DFT results

When L21 InPd$_{2}$Y is calculated with PBEsol, the second-order elastic constant C$_{44}$ is 44.13 GPa, the Poisson's ratio from the Hill-averaged bulk and shear moduli is 0.368, the longitudinal sound speed in the polycrystalline material is 4.226 km/s, the transverse wave speed c$_{T}$ in a polycrystalline solid is 1.931 km/s and the Debye temperature from elastic wave velocities is 243.9 K. When P$_{2}$Sc (P6/mmm) is calculated with PBEsol, the second-order elastic constant C$_{44}$ is -4.86 GPa. When CsCl-type RuSc is calculated with AM05, the second-order elastic constant C$_{44}$ is 48.41 GPa, the direction-averaged ω$_{p}$ is 7.543 eV, the ρ × λ (directional average) is 6.212 10⁻¹⁶ Ω m², the Poisson's ratio from the Hill-averaged bulk and shear moduli is 0.336, the longitudinal sound speed in the polycrystalline material is 5.508 km/s and the transverse wave speed c$_{T}$ in a polycrystalline solid is 2.740 km/s. We ran LDA on Li2CuSn (F-43m) and found that its second-order elastic constant C$_{44}$ is 66.39 GPa, its Poisson's ratio from the Hill-averaged bulk and shear moduli is 0.248, its longitudinal sound speed in the polycrystalline material is 4.713 km/s, its transverse wave speed c$_{T}$ in a polycrystalline solid is 2.728 km/s and its Debye temperature from elastic wave velocities is 369.4 K. We ran PBEsol on zinc-blende GaP (F-43m) (at 1.5 GPa) and found that its second-order elastic constant C$_{44}$ is 68.68 GPa, its Poisson's ratio from the Hill-averaged bulk and shear moduli is 0.255, its longitudinal sound speed in the polycrystalline material is 6.209 km/s, its transverse wave speed c$_{T}$ in a polycrystalline solid is 3.562 km/s and its Debye temperature from elastic wave velocities is 435.8 K. As measured, GaP (F-43m) at ambient pressure has a C44 of 70.33 GPa (single crystal, 300 K), a Poisson's ratio of 0.31 (single crystal), a longitudinal speed of sound of 6.3 km/s and a transverse speed of sound of 3.75 km/s. As measured, GaP (sphalerite, F-43m) at ambient pressure has a Debye temperature of 446 K. We ran PBE on B1 strontium selenide and found that its second-order elastic constant C$_{44}$ is 21.26 GPa, its Poisson's ratio from the Hill-averaged bulk and shear moduli is 0.230, its longitudinal sound speed in the polycrystalline material is 4.178 km/s, its transverse wave speed c$_{T}$ in a polycrystalline solid is 2.474 km/s and its Debye temperature from elastic wave velocities is 259.1 K. We ran PET-OMAD-S (machine-learned potential) on Si$_{5}$Sn$_{3}$ (P$\bar{4}$m2) and found that its second-order elastic constant C$_{44}$ is 40.09 GPa, its Poisson's ratio from the Hill-averaged bulk and shear moduli is 0.286, its estimated Vickers hardness (empirical correlation) is 4.782 GPa, its longitudinal sound speed in the polycrystalline material is 5.064 km/s, its transverse wave speed c$_{T}$ in a polycrystalline solid is 2.771 km/s and its Debye temperature from elastic wave velocities is 314.6 K. When InGa2Sb3 (I-4m2) is calculated with PET-OMAD-S (machine-learned potential), the second-order elastic constant C$_{44}$ is 29.86 GPa, the Poisson's ratio from the Hill-averaged bulk and shear moduli is 0.283, the estimated Vickers hardness (empirical correlation) is 3.453 GPa, the longitudinal sound speed in the polycrystalline material is 3.662 km/s, the transverse wave speed c$_{T}$ in a polycrystalline solid is 2.016 km/s and the Debye temperature from elastic wave velocities is 214.2 K. We ran LDA on CdSc (Pm$\bar{3}$m) (on the lattice of AgCd) and found that its second-order elastic constant C$_{44}$ is 99.66 GPa and its Poisson's ratio from the Hill-averaged bulk and shear moduli is 0.367. We ran PET-OMat-S (machine-learned potential) on Mo$_{5}$Pt$_{2}$W (P$\bar{4}$m2) and found that its second-order elastic constant C$_{44}$ is 54.73 GPa, its Poisson's ratio from the Hill-averaged bulk and shear moduli is 0.362, its longitudinal sound speed in the polycrystalline material is 5.046 km/s, its transverse wave speed c$_{T}$ in a polycrystalline solid is 2.345 km/s and its Debye temperature from elastic wave velocities is 313.9 K. We ran PET-OMAD-S (machine-learned potential) on CdMgSSe (P3m1) and found that its second-order elastic constant C$_{44}$ is 12.46 GPa, its Poisson's ratio from the Hill-averaged bulk and shear moduli is 0.377, its longitudinal sound speed in the polycrystalline material is 4.215 km/s, its transverse wave speed c$_{T}$ in a polycrystalline solid is 1.873 km/s and its Debye temperature from elastic wave velocities is 214.2 K. We ran PET-MAD-S 1.6 (machine-learned potential) on N$_{2}$NbTi (P$\bar{3}$m1) and found that its second-order elastic constant C$_{44}$ is 163.0 GPa, its Poisson's ratio from the Hill-averaged bulk and shear moduli is 0.186, its longitudinal sound speed in the polycrystalline material is 8.493 km/s, its transverse wave speed c$_{T}$ in a polycrystalline solid is 5.273 km/s and its Debye temperature from elastic wave velocities is 801.0 K. When reidite-type hafnium silicate is calculated with PET-OMAD-S (machine-learned potential), the second-order elastic constant C$_{44}$ is 96.90 GPa, the Poisson's ratio from the Hill-averaged bulk and shear moduli is 0.300, the longitudinal sound speed in the polycrystalline material is 7.151 km/s, the transverse wave speed c$_{T}$ in a polycrystalline solid is 3.824 km/s and the Debye temperature from elastic wave velocities is 598.0 K. When B2 YRh (Pm-3m) is calculated with PBEsol, the second-order elastic constant C$_{44}$ is 40.75 GPa, the Poisson's ratio from the Hill-averaged bulk and shear moduli is 0.358, the longitudinal sound speed in the polycrystalline material is 4.569 km/s, the transverse wave speed c$_{T}$ in a polycrystalline solid is 2.146 km/s and the Debye temperature from elastic wave velocities is 267.9 K. When graphite (carbon) (P6$_{3}$/mmc) is calculated with rev-vdW-DF2, the second-order elastic constant C$_{44}$ is 3.69 GPa and the Poisson's ratio from the Hill-averaged bulk and shear moduli is 0.212. Experimentally, it has a C44 of 3.84 GPa (graphite, from TA phonon dispersion slope, inelastic neutron scattering) and a Poisson's ratio of 0.31 (graphite, polycrystal, 298 K, isotropic graphite, extrapolated to zero porosity). When AlAu$_{2}$Ti (Fm$\bar{3}$m) is calculated with PBEsol, the second-order elastic constant C$_{44}$ is 68.91 GPa and the Poisson's ratio from the Hill-averaged bulk and shear moduli is 0.410. We ran PET-MAD-S 1.6 (machine-learned potential) on TaHfC2 (P4/mmm) and found that its second-order elastic constant C$_{44}$ is 118.9 GPa, its Poisson's ratio from the Hill-averaged bulk and shear moduli is 0.230, its longitudinal sound speed in the polycrystalline material is 5.766 km/s, its transverse wave speed c$_{T}$ in a polycrystalline solid is 3.414 km/s and its Debye temperature from elastic wave velocities is 495.9 K. We ran PET-OMAD-S (machine-learned potential) on thallium bismuth sulfide (TlBiS$_{2}$) (R$\bar{3}$m) and found that its second-order elastic constant C$_{44}$ is 28.97 GPa, its Poisson's ratio from the Hill-averaged bulk and shear moduli is 0.284, its longitudinal sound speed in the polycrystalline material is 3.076 km/s, its transverse wave speed c$_{T}$ in a polycrystalline solid is 1.691 km/s and its Debye temperature from elastic wave velocities is 189.3 K. We ran PBE on antifluorite diberyllium boride and found that its second-order elastic constant C$_{44}$ is 132.1 GPa, its Poisson's ratio from the Hill-averaged bulk and shear moduli is 0.192, its longitudinal sound speed in the polycrystalline material is 12.17 km/s, its transverse wave speed c$_{T}$ in a polycrystalline solid is 7.516 km/s and its Debye temperature from elastic wave velocities is 1236 K. Experimentally, it has a longitudinal speed of sound of 12 km/s (ceramic, ultrasonic velocity) and a transverse speed of sound of 8 km/s (ceramic, contains BeO and BeB2 impurities, some porosity). We ran PET-OMAD-S (machine-learned potential) on WC-type molybdenum phosphide (at 2 GPa) and found that its second-order elastic constant C$_{44}$ is 167.8 GPa, its Poisson's ratio from the Hill-averaged bulk and shear moduli is 0.283, its longitudinal sound speed in the polycrystalline material is 7.106 km/s, its transverse wave speed c$_{T}$ in a polycrystalline solid is 3.911 km/s and its Debye temperature from elastic wave velocities is 539.2 K. Experiment gives MoP (hexagonal WC-type, P-6m2) at ambient pressure a Debye temperature of 573 K (single crystal, calorimetric, specific heat). When magnesium germanium arsenide (MgGeAs$_{2}$) (I$\bar{4}$2d) is calculated with PET-OMAD-S (machine-learned potential), the second-order elastic constant C$_{44}$ is 32.48 GPa, the Poisson's ratio from the Hill-averaged bulk and shear moduli is 0.305, the longitudinal sound speed in the polycrystalline material is 4.593 km/s, the transverse wave speed c$_{T}$ in a polycrystalline solid is 2.431 km/s and the Debye temperature from elastic wave velocities is 278.0 K. When B2 MgSc is calculated with PBEsol, the second-order elastic constant C$_{44}$ is 56.36 GPa and the Poisson's ratio from the Hill-averaged bulk and shear moduli is 0.258. When rock-salt TiB (Fm-3m) is calculated with PBEsol, the second-order elastic constant C$_{44}$ is 43.95 GPa, the Poisson's ratio from the Hill-averaged bulk and shear moduli is 0.303, the longitudinal sound speed in the polycrystalline material is 8.292 km/s, the transverse wave speed c$_{T}$ in a polycrystalline solid is 4.411 km/s and the Debye temperature from elastic wave velocities is 653.5 K. In experiments on TiB (Pnma), the Debye temperature is 662 K (calorimetric, traces of TiB2, low-temperature specific heat). We ran PET-OMAD-S (machine-learned potential) on matlockite-type BaClF (P4/nmm) (at 6 GPa) and found that its second-order elastic constant C$_{44}$ is 22.08 GPa, its Poisson's ratio from the Hill-averaged bulk and shear moduli is 0.354, its longitudinal sound speed in the polycrystalline material is 4.535 km/s, its transverse wave speed c$_{T}$ in a polycrystalline solid is 2.157 km/s and its Debye temperature from elastic wave velocities is 264.2 K. When BaClF (P4/nmm) at ambient pressure is measured, the C44 is 20.4 GPa (sound velocities).